According to HSE06 hybrid DFT, Ti₅Nb₃ (space group P4/mmm) has a theoretical E_g of 0.00 eV.

According to r2SCAN meta-GGA, Cu₂InGaSe₄ (space group I4̄2m) (on the lattice of Cu2InGaS4) has a theoretical E_g of 0.68 eV.

According to HSE06+D3(BJ), In₂Ga₂S₃Se (space group Cm) (+1% biaxial strain in the (100) plane) has a theoretical E_g of 1.61 eV.

According to HISS, KPt₂P₂ (space group I4/mmm) has a theoretical E_g of 0.00 eV.

At the r2SCAN+D4+SOC level, RbAgSeTe₂ (space group C2/c) shows a theoretical E_g of 0.00 eV.

At the r2SCAN meta-GGA level, CaScLi₂Ga₂ (space group P3̄m1) (+1.5% biaxial strain in the (0001) plane) shows a theoretical E_g of 0.00 eV.

At the HSE12s level, Re3SnGe2 (space group P6/mmm) shows a theoretical E_g of 0.00 eV.

According to HISS, In₂Au₄AsBi (space group Fmmm) (on the lattice of In2Au4SbBi) (remark: doubtful: it relaxed to a cell whose proportions differ from the given one's by over 8%) has a theoretical E_g of 0.00 eV.

According to r2SCAN meta-GGA, La₈Se₃O (space group Cm) has a theoretical E_g of 0.00 eV.

At the r2SCANh level, CsRbLiSb (space group P21/m) shows a theoretical E_g of 1.76 eV.

According to HSE06 hybrid DFT, Ta₇Al (space group Cmmm) (on the lattice of V7Al) has a theoretical E_g of 0.00 eV.

At the DFT-LDA level, AlBN₂ (space group R3m) (at 5 GPa) shows a theoretical E_g of 2.89 eV.

At the HSE06 hybrid DFT level, Al₂SiSe (space group I4̄2d) (on the lattice of Al2SiTe) shows a theoretical E_g of 1.95 eV.

According to HSE12s, Pd3Zn (space group P-6m2) (on the lattice of Cu3Zn) has a theoretical E_g of 0.00 eV.

At the HSEsol level, SrZn₂InGa (space group I4mm) shows a theoretical E_g of 0.00 eV.

According to HSE06 hybrid DFT, Al6P3As2Sb (space group Pmm2) (on the lattice of Ga6P3As2Sb) has a theoretical E_g of 1.36 eV.

At the HSEsol+SOC level, chalcopyrite LiInS₂ shows a theoretical E_g of 3.26 eV. When LiInS2 (orthorhombic wurtzite-type (beta-NaFeO2 type), Pna21) is measured, the band gap is 3.72 eV (single crystal, 80 K, optical absorption edge).

At the M08-HX level, CaMg₂PAs (space group P3m1) shows a theoretical E_g of 3.99 eV.

According to HSE06 hybrid DFT, Si3GeC6 (space group Cm) (-1.5% biaxial strain in the (100) plane) has a theoretical E_g of 1.47 eV.

According to HSE12, LaPtSbO₆ (space group P312) (+0.8% biaxial strain in the (0001) plane) has a theoretical E_g of 4.61 eV.

According to SCAN, Ni₂GaSi (space group P6₃/mmc) (on the lattice of Ni2GaAl) has a theoretical E_g of 0.00 eV.

According to HSE06 hybrid DFT, K₂TeS₃ (space group Cc) (on the lattice of Ag2TeS3) has a theoretical E_g of 1.67 eV.

At the r2SCAN+D3(BJ)-ATM level, MgSe₂ (space group Pnnm) shows a theoretical E_g of 1.50 eV.

At the DD-PBE0 level, InAlN2 (space group R-3m) (at 7.5 GPa) shows a theoretical E_g of 3.27 eV. When Al0.5In0.5N (alloy, wurtzite, P63mc) is measured, the optical gap is 2.56 eV (film, sputtered on sapphire, degenerate n-type 10^20-10^21 cm-3, Burstein-Moss shifted).

At the HSE06 hybrid DFT level, PdCd (space group P4/mmm) shows a theoretical E_g of 0.00 eV.

At the vdW-DF-cx level, Ca4NAsTe (space group Cmcm) shows a theoretical E_g of 0.73 eV.

According to HSE06 hybrid DFT, W2GeSi3 (space group Cm) has a theoretical E_g of 0.00 eV.

At the HSE06 hybrid DFT level, Na₃MoO₃F₃ (space group R3) (-3% biaxial strain in the (0001) plane) shows a theoretical E_g of 5.62 eV.

According to HSE06 hybrid DFT, AgSnGaF₆ (space group P3) has a theoretical E_g of 5.07 eV.

According to r2SCAN+SOC, Pb3SnS4 (space group C2/m) (remark: doubtful: the gap is so narrow that the bands may be crossed or inverted) has a theoretical E_g of 0.02 eV.

At the HSE06 hybrid DFT level, Cs2WO2S2 (space group C2/c) (-2.25% biaxial strain in the (001) plane, other dimensions held) shows a theoretical E_g of 3.66 eV.

According to HISS, Zr₂PtH₂ (space group I4/mmm) has a theoretical E_g of 0.00 eV.